ZnAs2Te (#160) (+1% biaxial strain in the (0001) plane, other dimensions held) was studied in v2-sregTM, where its hole effective mass (harmonic mean over directions) equals 0.260 m_0.
Within r2SCAN+D4, B6NP5 (#25) is found to have a hole effective mass (harmonic mean over directions) of 0.281 m_0 and a median optical transition energy E_med of 6.699 eV.
Sc6MoO12 (R-3) was studied in r2SCAN (remark: doubtful), where its hole effective mass (harmonic mean over directions) equals 1.120 m_0.
Within vdW-DF-cx, Sc2In2Al3N7 (#8) (-2.4% uniaxial strain along [010]) is found to have a hole effective mass (harmonic mean over directions) of 1.144 m_0.
C4H6N6O3 (#15) was studied in mBEEF (remark: doubtful), where its hole effective mass (harmonic mean over directions) equals 5.463 m_0.
NaTaO3 (#221) (on the lattice of NaUO3) was studied in r2SCAN (remark: doubtful), where its hole effective mass (harmonic mean over directions) equals 1.902 m_0.
Within r2SCAN, InGa3PSb3 (#38) (remark: doubtful: the gap is so narrow that the bands may be inverted) is found to have a hole effective mass (harmonic mean over directions) of 0.071 m_0.
Within r2SCAN, Hg3AsCl3 (#6) is found to have a hole effective mass (harmonic mean over directions) of 0.155 m_0.
Within HLE17, W2TiS5Te (#8) is found to have a hole effective mass (harmonic mean over directions) of 2.137 m_0.
Within rev-vdW-DF2, In2Al2STe3 (P3m1) (+2% biaxial strain in the (0001) plane) (remark: doubtful: the gap is so narrow that the bands may be inverted) is found to have a hole effective mass (harmonic mean over directions) of 0.165 m_0.
LiBi2NbO6 (#14) was studied in r2SCAN+D3(BJ), where its hole effective mass (harmonic mean over directions) equals 0.988 m_0.
Within GLLB-SC, CaIrO3-type Al2O3 (Cmcm) (at 6 GPa) is found to have a hole effective mass (harmonic mean over directions) of 1.311 m_0.
AgHF2 (#194) (+1.6% biaxial strain in the (0001) plane) was studied in GLLB-SC (remark: doubtful: the differences between the cells may be largely numerical noise or rounding), where its hole effective mass (harmonic mean over directions) equals 4.976 m_0.
LuGaO3 (Pm-3m) was studied in WC, where its hole effective mass (harmonic mean over directions) equals 0.772 m_0.
Bi2O2Se (#139) (+2.25% shear strain between [001] and [100]) was studied in PBEsol (remark: doubtful), where its hole effective mass (harmonic mean over directions) equals 0.470 m_0. As measured, unstrained Bi2O2Se (I4/mmm) has a hole mass of 2.41 m_e (single crystal, longitudinal, ARPES).
Within rVV10, CH4N2S (#14) (at 4 GPa) (remark: doubtful) is found to have a hole effective mass (harmonic mean over directions) of 1.916 m_0.
Within rVV10, SrPb2Br6 (R-3m) (on the lattice of CaPb2Br6) is found to have a hole effective mass (harmonic mean over directions) of 0.825 m_0.
Hf2Sn3S4Se6 (#156) (+1.5% biaxial strain in the (0001) plane, other dimensions held) was studied in TASK, where its hole effective mass (harmonic mean over directions) equals 0.354 m_0.
Within TM, Mg6SnSSe6 (#160) is found to have a hole effective mass (harmonic mean over directions) of 0.907 m_0.
Within PBEsol, HfZrO4 (#115) (-1.2% biaxial strain in the (001) plane) (remark: doubtful) is found to have a hole effective mass (harmonic mean over directions) of 1.182 m_0.
C12H12N2Te2 (#2) (at 1 GPa) was studied in r2SCAN+D3(BJ), where its hole effective mass (harmonic mean over directions) equals 1.059 m_0.
BaPbTiSe4 (#11) was studied in PBEsol (remark: doubtful), where its hole effective mass (harmonic mean over directions) equals 0.960 m_0.
Within rSCAN, Li2MgC2O6 (R-3) is found to have a hole effective mass (harmonic mean over directions) of 3.991 m_0.
Within PBEsol, Na2O8IBr (#119) is found to have a hole effective mass (harmonic mean over directions) of 3.035 m_0.